GGA-PBEsol gives Pt2Al [Pnma] (under biaxial strain of +2.4% in the (010) plane) a volume of 15 A^3/atom.

DFT-LDA gives HfWS2Se2 [P-3m1] a volume of 20 A^3/atom.

HSE06+D3 gives β-PbO [Pbcm] (+0.8% uniaxial strain along [001]) a volume of 20 A^3/atom. When unstrained PbO (Pbcm) is measured, the volume is 19.08 Å³/atom (diffraction).

N12 predicts that Co5Ru2 [C2/m] (remark: doubtful: it includes the strain energy of another functional's geometry) has a formation energy of 0.1 eV/atom.